Calculated properties

| crystal | space group | case | functional | volume per atom [Å³/atom] | experiment |
|---|---|---|---|---|---|
| C16H6Cl2N4 | P2_1/c | P = 3 GPa | rVV10 | 9.8 | C16H6Cl2N4 (P21/c) at ambient pressure: volume 11.69 Å³/atom (296 K, diffraction) |
| C6Cl4O2 | P21/c | - | r2SCAN+D3(BJ) | 16.6 | volume 17.01 Å³/atom (100 K, diffraction) |